MACE-MPA-0 (machine-learned potential) predicts that FeTe (Fm-3m) (remark: not the ground state; doubtful: it includes the strain energy of another functional's geometry) has a formation energy of 0.32 eV atom⁻¹.

GFN1-xTB (tight binding) gives In2PAs (P-4m2) (under biaxial strain of +2% in the (110) plane) a lowest optical-branch frequency at the BZ center (negative for an imaginary mode) of 37.38 cm⁻¹.

PBE gives B2 MnAu a net magnetic moment μ of 0.00 μB/atom.

PBE predicts that Cu (Fm-3m) has an elastic stiffness c44 of 79.14 GPa, a polycrystalline Poisson's ratio ν (Hill average) of 0.338, a longitudinal sound speed in the polycrystalline material of 4.869 km s⁻¹, an isotropic aggregate V_S of 2.409 km s⁻¹ and a Debye temperature from elastic constants of 352.0 K. Measurements on it find a C44 of 75.3 GPa (cubic, single crystal, 298 K, adiabatic), a Poisson's ratio of 0.34 (fcc, 293 K), a longitudinal speed of sound of 4620 m/s (mode not stated in source), a transverse speed of sound of 2260 m/s (mean value) and a Debye temperature of 345 K (0 K, from elastic constants).

LDA predicts that ZnCdO2 (P4/mmm) (+3.6% (100) biaxial strain, out-of-plane dimension fixed) (remark: without LO-TO splitting) has a maximum zone-center phonon frequency (no LO-TO splitting) of 429 cm⁻¹.

MS2 predicts that NiAs-type MnSb (antiferromagnetic order between adjacent (0001) planes) (remark: doubtful: it includes the strain energy of another functional's geometry) has a total energy relative to the ferromagnetically initialized calculation of 106.4 meV per Mn atom.

LDA gives L10 NiFe (P4/mmm) (optimized from a Cmmm geometry) a formation energy of -0.05 eV atom⁻¹.

HSE06@PBE predicts that CdGa2S4 (Fd-3m) (+1.2% uniaxial strain parallel to [001]) has a calculated bandgap energy of 2.32 eV. Measurements on unstrained CdGa2S4 (I-4) find a band gap of 3.44 eV (298 K, direct; nature of gap disputed, absorption).

PBE predicts that a 2D sheet of Ta2PdS6 (in-plane strain: +0.8%, biaxial) has a workfunction of 5.48 eV.

r²SCAN gives FeAl (Pm-3m) (under biaxial strain of +2.4% in the (001) plane) (remark: doubtful) an E_strain of 13.61 meV per atom and an average in-plane stress (tensile positive) of -11.29 GPa.

PBE+D3(BJ) gives PdRu3 (Pm-3m) an elastic stiffness c44 of 209.3 GPa, a polycrystalline Poisson's ratio ν (Hill average) of 0.254, a longitudinal sound speed in the polycrystalline material of 6.527 km s⁻¹, an isotropic aggregate V_S of 3.746 km s⁻¹ and a Debye temperature from elastic constants of 517.4 K.

PBEsol predicts that PtPdTe2Se2 (Pm) has a cell parameter a of 4.907 Å, a lattice parameter b of 3.908 Å, a unit cell dimension c of 6.770 Å, a crystal density of 9.141 g/cm3, a mean nearest-neighbor separation of 2.588 Å and a cell angle beta (conventional cell) of 90.05 degrees.

PBEsol predicts that Mg2GaIn3O8 (R-3m) (remark: without LO-TO splitting) has a maximum zone-center phonon frequency (no LO-TO splitting) of 609 cm⁻¹.

GFN1-xTB (tight binding) predicts that Ge5Si3 (P3m1) (at 0.5 GPa) has a calculated direct band gap of 0.733 eV.

optB88-vdW gives GaB2N2Sb (Cm) (at 4 gigapascals) an electronic DOS in a window of about ±0.2 eV centered on the Fermi energy of 0.322 states/eV per atom.

PET-OMat-S (machine-learned potential) gives Co2Cu3Al2 (R3m) (+1% (0001) biaxial strain, out-of-plane dimension fixed) an E_strain of 2.229 meV per atom and an average in-plane stress (tensile positive) of 2.828 GPa.

GFN1-xTB (tight binding) predicts that LiAg3I4 (C2/m) has a volume of 28.1 A^3/atom.

PET-OMat-S (machine-learned potential) gives Mn2STe (R-3m) (+2.4% strain along the [0001] axis, no transverse cell relaxation) an E_strain of 3.722 meV per atom and a uniaxial stress (tension positive) of 2.442 GPa.

PBEsol gives 4H-SiC (-3% uniaxial strain parallel to [0001]) an E_strain of 16.26 meV per atom and a uniaxial stress (tension positive) of -16.77 GPa.

RPBE gives zincblende CdTe (F-43m) (remark: without LO-TO splitting) a maximum zone-center phonon frequency (no LO-TO splitting) of 127 cm⁻¹. When CdTe (F-43m) is measured, the highest zone-centre phonon is 141 cm⁻¹ (Raman scattering).

MACE-MPA-0 (machine-learned potential) gives Fe3Ir2Co3Ga2 (P4mm) a formation energy of -0.15 eV atom⁻¹.

r²SCAN gives Y6InC2Pb (P4/mmm) (remark: doubtful: it includes the strain energy of another functional's geometry) a formation energy of -0.74 eV atom⁻¹.

PBEsol gives ScNbMo2Fe2 (Imm2) (-1% uniaxial strain parallel to [010]) a cell parameter a of 5.042 Å, a lattice parameter b of 5.106 Å, a unit cell dimension c of 6.907 Å, a crystal density of 8.244 g/cm3, a mean nearest-neighbor separation of 2.614 Å and a min. Nb–1NN distance of 2.877 Å.

vdW-DF predicts that SnMoTe4 (P2/m) has a formation energy of -0.04 eV atom⁻¹.

PET-OMat-S (machine-learned potential) predicts that CoNi4Si10 (Immm) (remark: without LO-TO splitting) has a maximum zone-center phonon frequency (no LO-TO splitting) of 393 cm⁻¹.

PET-MAD-S 1.6 (machine-learned potential) gives TaNb2N3 (R32) a lowest optical-branch frequency at the BZ center (negative for an imaginary mode) of 218.5 cm⁻¹.

PBEsol gives BaZrIn6 (P4/mmm) a cell parameter a of 4.639 Å, a unit cell dimension c of 9.304 Å, a crystal density of 7.609 g/cm3, a mean nearest-neighbor separation of 3.184 Å, a min. Ba–1NN distance of 3.280 Å and a distance from barium to the furthest atom in its first coordination sphere of 3.423 Å.

TASK predicts that BaSrHfTiO6 (Pmm2) (remark: doubtful) has a directionally averaged hole effective mass (harmonic mean) of 1.201 m₀.

rev-vdW-DF2 gives W3MoTe8 (P-6m2) (+1.2% uniaxial strain parallel to [11-20]) a volume of 25.6 A^3/atom.

PBE+D3(BJ) predicts that WMoS2Se2 (P3m1) (+3% biaxial strain in the (0001) plane, other dimensions held) has an E_strain of 25.23 meV per atom and an average in-plane stress (tensile positive) of 6.976 GPa.

B3PW91 predicts that InS (P-6m2) has a calculated bandgap energy of 1.88 eV. As measured, InS (Pnnm) has a band gap of 1.9 eV (single crystal, 300 K, optical measurements).

PBE+D3(BJ) gives MoPBr (P-6m2) (at 3 gigapascals) a volume strain ε_V of -3.716 %.